Simulation summary

Q: What does DFT (PBEsol) give for Ti (P6/mmm) (at 6 GPa)?
A: The lattice parameter a is 4.434 Å, the unit-cell edge length c is 2.757 Å, the mass density is 5.080 g/cc, the average nearest-neighbor distance is 2.626 Å, the smallest first-neighbour distance of titanium is 2.560 Å and the maximum first-shell bond length around titanium is 2.907 Å.
Experimentally, Ti (P6/mmm) at ambient pressure has a = 4.62, c = 2.829 Å (300 K, X-ray diffraction). Experimentally, Ti (P63/mmc) at ambient pressure has a density of 4.5 g/cm³ (298 K).